Computed values

Bi3FeO6 [Cmc2_1, orthorhombic] by r²SCAN => calculated band-gap energy 1.83 eV
MgV8O20 [Pm, monoclinic] by r²SCAN+rVV10 (remark: the magnetic order is undecided) => total magnetic moment per atom 0.07 Bohr magnetons per atom
Er2Fe2Ge2C [C2/m, monoclinic] by r²SCAN => mean atomic volume 16.1 A^3/atom
Cu2InGaTe4 [I-4, tetragonal] by HSE => calculated band-gap energy 1.22 eV; vs experiment: Cu2InGaTe4 (alloy, I-42d): band gap = 1.27 eV (film, optical absorption)